Computed values

GFN1-xTB (tight binding) run on SnSi3CGe3 (space group Cm, No. 8), +2% [100] uniaxial strain, lateral dimensions fixed (remark: doubtful: so small a gap may close between the k-points) finished: calculated band gap = 0.02 eV
PBE+D3(BJ) run on Ga3AlSe6 (space group Cm, No. 8) finished: mean electron effective mass = 0.19 m_e
MEAM (force field) run on rock salt titanium nitride, (110) in-plane biaxial strain of +3%, no out-of-plane cell relaxation finished: lowest optical phonon at the zone centre (negative if imaginary) = 463.0 cm⁻¹
DFT (LDA) run on Ti2SSe3, freestanding sheet, -1.5% in-plane uniaxial strain perpendicular to the shortest lattice vector (remark: doubtful) finished: density of states within about 0.2 eV of the Fermi level = 0.282 states/eV per atom
GW (G₀W₀@LDA) run on h-boron nitride (space group P6_3/mmc, No. 194) finished: calculated smallest direct gap = 5.033 eV; vs lab value: BN (hexagonal (h-BN), P63/mmc): smallest direct gap = 6.45 eV (film, doped, 300 K, photocurrent excitation spectroscopy)
DFT-PBEsol run on La2Co3 (space group Cmce), +2% biaxial strain in the (001) plane, other dimensions held finished: mean distance to the nearest neighbour = 2.614 Å, shortest distance from La to its first shell of neighbours = 2.930 Å, longest distance from La to its first shell of neighbours = 3.672 Å
LDA (VWN) run on CoPtAl2 (space group P4/mmm, No. 123), keeping the CoNiAl2 lattice finished: density of states within about 0.2 eV of the Fermi level = 0.551 states/eV per atom, mean Fermi velocity = 4.381 10⁵ m/s, spin polarisation near the Fermi level = -7.95 %, largest spin moment on one atom = 0.466 μB
DFT-PBE run on Pb3ZnS4 (space group R-3m, No. 166) finished: hole mass (harmonic mean over directions) = 0.191 m_e
PBE+D3(BJ) run on NiBr2 (space group R-3m), +2.4% biaxial strain in the (0001) plane, other dimensions held finished: lowest optical phonon at the zone centre (negative if imaginary) = 100.4 cm⁻¹
PET-MAD-S 1.6+D3(BJ) (machine-learned potential) run on InSc2AlN4 (space group P-4m2, No. 115), +1.5% (001) biaxial strain finished: volume = 13.6 Å³/atom
PBE+D3 run on BaPI (space group Cc, No. 9) (remark: doubtful: the gap is so narrow that the bands may be inverted) finished: mean electron effective mass = 0.17 m_e
LAK run on Sr2GaAl2Ge (space group Pmm2, No. 25) finished: density of states within about 0.2 eV of the Fermi level = 0.276 states/eV per atom
DFT-PBEsol run on GeSi7 (space group P-43m), -0.75% biaxial strain in the (001) plane finished: lowest optical phonon at the zone centre (negative if imaginary) = 107.8 cm⁻¹
DFT-PBEsol run on ZrSSe, freestanding sheet (remark: without LO-TO splitting) finished: highest zone-center phonon frequency = 320 cm-1
DFT-PBE run on Sr2TiZrO6 (space group P4/mmm) finished: calculated smallest direct gap = 2.519 eV
DFT-PBE run on RbKMg2F6 (space group Fm-3m, No. 225) (remark: without LO-TO splitting) finished: highest zone-center phonon frequency = 453 cm-1